Q: What does GGA-PBEsol give for Sr2AlO3H in No. 107 (at 3 GPa)?
A: The volume per atom is 12.4 Å³/atom.

Q: What does rVV10 give for Mg2PbSiP4 in No. 82 (remark: doubtful: it includes the strain energy of another functional's geometry)?
A: The ΔHf is -0.28 eV atom⁻¹.

Task: estimate the GGA-PBEsol result for Au2ZnGeSe4 in No. 121 (remark: without LO-TO splitting).
Answer: highest optical phonon frequency at Γ 244 1/cm

Task: estimate the GGA-PBEsol result for LaGa3 in No. 59.
Answer: min. optical phonon freq. at Γ (imag. as negative) 76.06 1/cm, electron-phonon mass enhancement parameter λ 0.316 and conduction-electron mean free path at room temperature 10.37 nm

Task: estimate the vdW-DF-cx result for zinc-blende InN.
Answer: volume per atom 16.0 Å³/atom
When InN (P63mc) is measured, the volume is 15.39 Å³/atom (diffraction).

Q: What does rev-vdW-DF2 give for Y4RuZn3 in No. 123?
A: The ΔHf is -0.40 eV atom⁻¹.

Task: estimate the HSE result for rock-salt PbSe in Fm-3m (-1% biaxial strain in the (110) plane).
Answer: computed direct gap Eg,dir 0.649 eV
Measurements on unstrained PbSe (rocksalt, Fm-3m) find a smallest direct gap of 0.29 eV (300 K).

Task: estimate the PET-MAD-S 1.6 (machine-learned potential) result for Mo2Ru in I4/mmm.
Answer: ΔHf 0.11 eV atom⁻¹

Q: What does PET-OMAD-S (machine-learned potential) give for CaSeO4 in I41/a?
A: The isotropic shear modulus μ (Hill approximation) is 42.58 GPa, the Young's modulus E in the Hill approximation is 109.1 GPa, the second-order elastic constant C11 is 159.4 GPa, the second-order elastic constant C12 is 63.78 GPa, the second-order elastic constant C13 is 50.25 GPa and the second-order elastic constant C33 is 113.4 GPa.

Task: estimate the r²SCAN result for BaKAuF6 in C2.
Answer: min. optical phonon freq. at Γ (imag. as negative) -29.69 1/cm

Task: estimate the MACE-MPA-0+D3(BJ) (machine-learned potential) result for orthorhombic CuGeO3 in No. 51 (+1% biaxial strain in the (001) plane, other dimensions held) (remark: not the ground state).
Answer: elastic strain energy 1.315 meV atom⁻¹ and ⟨σ∥⟩ (tension positive) 1.717 GPa

Q: What does HISS+SOC give for Pb3Zn2SeTe4 in No. 160?
A: The computed energy band gap is 0.74 eV.

Q: What does HSE give for Ba2SnMnO6 in Fm-3m (remark: not the ground state; without LO-TO splitting)?
A: The highest optical phonon frequency at Γ is 742 1/cm.

Q: What does OFR2 give for MgAg3 in Pmmm?
A: The volume per atom is 17.1 Å³/atom.
In the lab, MgAg3 (Pm-3m) shows a volume of 17.34 Å³/atom (diffraction).

Q: What does GGA-PBEsol give for ScNi2Si2 in No. 139?
A: The N(E) within ~0.2 eV of EF is 0.707 states/eV per atom.

Q: What does rev-vdW-DF2 give for V4Mo in No. 166 (at 12 GPa)?
A: The volume per atom is 13.0 Å³/atom.

Q: What does HSE give for CaLi2SiSTe3 in Cm?
A: The ΔHf is -1.04 eV atom⁻¹.

Q: What does GGA-PBEsol give for alpha-Li2O (+3% uniaxial strain along [111]) (remark: doubtful)?
A: The orientation-averaged phonon thermal conductivity at room temperature is 17.07 W m-1 K-1.

Q: What does PBEsol+SOC give for BaCaCu in No. 107?
A: The N(E) within ~0.2 eV of EF is 1.054 states/eV per atom and the average vF is 3.322 10⁵ m/s.

Q: What does r²SCAN give for InGa3NP2As in Pmm2 (+3% biaxial strain in the (001) plane, other dimensions held)?
A: The elastic strain energy is 21.24 meV atom⁻¹ and the ⟨σ∥⟩ (tension positive) is 5.440 GPa.

Task: estimate the WC result for TaMoRuPt in No. 47.
Answer: N(E) within ~0.2 eV of EF 0.731 states/eV per atom and average vF 5.708 10⁵ m/s

Task: estimate the WC result for Heusler ScCu2In in No. 225 (+2% biaxial strain in the (001) plane, other dimensions held).
Answer: N(E) within ~0.2 eV of EF 0.393 states/eV per atom and average vF 5.842 10⁵ m/s

Task: estimate the optB88-vdW result for NbAuAl2 in No. 123 (+2% biaxial strain in the (100) plane).
Answer: N(E) within ~0.2 eV of EF 0.344 states/eV per atom, average vF 4.770 10⁵ m/s, elastic strain energy 7.744 meV atom⁻¹ and ⟨σ∥⟩ (tension positive) 3.731 GPa

Q: What does HSE give for rock-salt ZnO in No. 225 (-1% uniaxial strain along [001]) (remark: without LO-TO splitting)?
A: The highest optical phonon frequency at Γ is 271 1/cm.
As measured, unstrained ZnO (P63mc) has a highest zone-centre phonon of 551.7 cm⁻¹ (single crystal, 10 K, inelastic neutron scattering).